formula; space group; case; method; cell volume per atom [A^3/atom]; experimental value
BaTi4O3N3; I4/mmm; -; DFT (r2SCAN); 12; -
SnGeF₆; #148; -; DFT (r2SCAN); 15; -
CaY₆ThCON₆; #123; -; r2SCAN+rVV10; 15; -
Li₂Y₁₄SnSi₁₅; #25; no spin; DFT (r2SCAN); 22; -
KCr₁₅S₂₄; #10; -; DFT (r2SCAN); 20; -
SmZnAsO; #166; -; DFT (r2SCAN); 18; -
FeRh₃Zn₂; #164; -; DFT (r2SCAN); 13; -
Co₂Ni₆Be₃ZnSi₄; #216; -; DFT (r2SCAN); 10; -
Sc₁₉Ti₁₃N₃₂; #155; -; DFT (r2SCAN); 10; -
Cd2SnGeP4; I-4; -; DFT (r2SCAN); 24; -
Tb3Cu3AlSi2; Cmc21; -; DFT (r2SCAN); 19; -
ZnInSnN3; Pnnm; -; DFT (r2SCAN); 14; -
HfGe2O6; P42/mnm; -; DFT (r2SCAN); 10; -
Y2Zn6Th2O6S7; P-4m2; -; DFT (r2SCAN); 18; -
Ti₁₁MoSn₆; #162; -; DFT (r2SCAN); 18; -
CuBSe₂; #33; -; r2SCAN+rVV10; 17; -
PbHf₂₄Si₇O₆₄; #1; -; DFT (r2SCAN); 11; -
Ti₃NbTc₄; #139; -; DFT (r2SCAN); 15; -
Cs₃VMo₂(SO₄)₆; #147; -; r2SCAN+U; 16; -
Be2Al6O11; C2/c; -; DFT (r2SCAN); 9; -
Cr₅IrTa₆O₂₄; #10; -; r2SCAN+U; 11; -
HfMoCo2Si2; Cmc21; -; r2SCAN+rVV10; 13; -
cubic BaZrO₃; #221; no spin; DFT (r2SCAN); 15; BaZrO3 (Pm-3m): volume 14.73 Å³/atom (diffraction)
Al4GeSe2; R-3m; -; DFT (r2SCAN); 25; -